First-principles data

SnSmLi (space group P63mc, no. 186) | r²SCAN | modulus of elasticity in shear 44 GPa | Young's modulus (Y) 105 GPa
TaGe(110) surface (space group Pnma, no. 62) | r²SCAN | electron work function 4.54 eV
Au3YCa2 (space group Cmmm, no. 65) | r2SCAN+rVV10 | compression modulus 70 GPa
In3SbTe3 (space group Cm, no. 8), temperature: 300, grain: 20 | Boltzmann equation in r2SCAN+rVV10 | orientation-averaged phonon thermal conductivity at 300 K from r²SCAN Boltzmann transport calculations 1.65 W m-1 K-1 | smallest eigenvalue of the κ_L tensor at 300 K (r2SCAN-BTE) 1.12 W m-1 K-1 | max-to-min anisotropy ratio of the phonon thermal conductivity at 300 K from r²SCAN BTE calculations 2.23 | mean relative spectral width of the phonon modes at 300 K from Boltzmann transport theory at the r²SCAN level 1.89 % | r2SCAN BTE coherent share of κ_lat at 300 K 2.99 % | direction-averaged lattice thermal conductivity κ_L for 20 nm grains at 300 K from dispersion-corrected r2SCAN 0.821 W m-1 K-1
Mg5Y3(001) surface (space group Cmmm, no. 65) | r²SCAN | specific surface energy 0.99 J/m2
Ga4CaBaO8 (space group P-31m, no. 162) | HSEsol | total magnetic moment per atom 0.00 Bohr magnetons per atom
WGeAs (space group C2/m, no. 12) | r2SCAN, at 300 K with vibrations | equilibrium volume at 300 K (r2SCAN + phonons) 16.99 Å3/atom
HgMgTeSe (space group R3m, no. 160), temperature: 300 | Boltzmann equation in the hybrid HSE06 | average lattice thermal conductivity at 300 K from the Boltzmann transport equation (HSE06) 2.92 W m-1 K-1 | smallest eigenvalue of κ_lat (HSE06, phonon BTE, T = 300 K) 2.27 W m-1 K-1 | lattice thermal conductivity anisotropy ratio κ_max/κ_min at 300 K (BTE, HSE06) 1.43 | mean relative phonon linewidth at 300 K (BTE, HSE06) 3.86 % | relative coherence contribution to the lattice thermal conductivity at 300 K (BTE, HSE06) 2.59 %
Nb4TaC4 (space group I4/m, no. 87) | r²SCAN | compression modulus 262 GPa
ZnCu2SiTe3S (space group P1, no. 1) | DD-RSH-CAM with spin-orbit coupling | theoretical difference between the lowest direct and fundamental band gaps (E_dir − E_g) in DD-RSH-CAM 0.21 eV
HfSe3 (space group P21/m, no. 11) | optB86b-vdW | theoretical density 7.37 g/cm³ | formation energy with respect to competing phases -25 meV per atom | density of states at the Fermi energy 0.09 per eV per atom
CuRhSc2 (space group Pmma, no. 51) | G0W0@r2SCAN | τ_e at 2 eV (G₀W₀) 6.1 fs | hot-electron inelastic mean free path at 2 eV calculated with G0W0 1.4 nm | hot-electron inelastic mean free path at 5 eV calculated with G0W0 0.4 nm | quasihole lifetime at 2 eV from one-shot GW 8.8 fs | hot-hole inelastic mean free path λ_h at 2 eV from one-shot GW 2.6 nm
AlTi2HfN (space group Cmcm, no. 63) | r²SCAN | compression modulus 155 GPa
Au2Sc7Te2 (space group Imm2, no. 44), temperature: 300, mass of: Au, mass: 45.0 | Boltzmann equation in the hybrid HSE06, with Au's mass set to 45 | mean frequency-normalised phonon broadening at 300 K from HSE06 Boltzmann transport with one element's atomic mass artificially changed 2.22 % | proportion of lattice thermal conductivity due to interband phonon tunnelling at 300 K (Boltzmann transport, HSE06, modified mass for one element) 8.31 % | proportion of heat-carrying phonon scattering due to 4-phonon interactions at 300 K (Peierls-Boltzmann equation, HSE06 hybrid functional, one element assigned a different mass) 4.5 % | Λ_50% of κ_L accumulation (300 K, BTE, HSE06, one element's mass changed) 28.0 nm
CuGd2RbSe4 (space group Cmcm, no. 63) | HSE | theoretical E_g 1.73 eV
8H-ZnS (space group P63mc, no. 186) | HSE | κ_ph(300 K) along a from HSE06 Boltzmann transport calculations 31.45 W m-1 K-1 | κ_ph,b (300 K, HSE06 BTE) 31.45 W m-1 K-1 | lattice thermal conductivity along the c axis at 300 K (BTE, HSE06) 23.27 W m-1 K-1 | MFP below which phonons contribute 50% of κ_lat at 300 K (HSE06, BTE) 326.2 nm | orientation-averaged phonon thermal conductivity at 300 K excluding phonon-isotope scattering (BTE with the HSE06 hybrid functional) 31.27 W m-1 K-1 | fraction of the scattering of heat-carrying phonons arising from four-phonon (4ph) processes in an HSE06 Boltzmann transport calculation at 300 K 16.3 % [experiment: ZnS (phase not stated): thermal conductivity = 27 W/(m K) (polycrystal, CVD, multispectral grade); ZnS (wurtzite, P63mc): thermal conductivity = 27 W/(m K) (in the basal plane)]
SnCa2SiAs4 (space group I-4, no. 82) | HSEsol | theoretical E_g 1.57 eV
Sr6CdZr(BO3)6 (space group R-3), temperature: 300 | HSE | maximum directional lattice thermal conductivity κ_lat at T = 300 K (BTE with HSE06 force constants) 1.19 W m-1 K-1 | orientation-averaged phonon thermal conductivity at 300 K excluding phonon-isotope scattering (BTE with the HSE06 hybrid functional) 1.06 W m-1 K-1 | fraction of the scattering of heat-carrying phonons arising from four-phonon (4ph) processes in an HSE06 Boltzmann transport calculation at 300 K 24.1 % | MFP below which phonons contribute 50% of κ_lat at 300 K (HSE06, BTE) 6.3 nm | κ_ph(300 K) along a from HSE06 Boltzmann transport calculations 0.98 W m-1 K-1 | κ_ph,b (300 K, HSE06 BTE) 0.98 W m-1 K-1
Cd2MgO3 (space group Cmcm, no. 63) | r²SCAN | theoretical E_g 0.76 eV
In6Se7 (space group P21/m, no. 11) | HSE | theoretical smallest direct gap 0.31 eV [experiment: smallest direct gap = 0.81 eV (20 K, microthermoreflectance)]
ordered RuSe0.5S1.5 (space group P21, no. 4) | r2SCAN+rVV10 | largest eigenvalue of κ_lat (r2SCAN, phonon BTE, T = 300 K) 23.49 W m-1 K-1
BiIn4As3 (space group P-43m, no. 215) | r2SCAN+rVV10 | ΔE_f -0.24 eV/atom
PdHf2(310) surface (space group I4/mcm, no. 140) | r²SCAN | specific surface energy 1.89 J/m2
AuPt3 (space group Pm-3m, no. 221) | r²SCAN | total magnetic moment per atom 0.00 Bohr magnetons per atom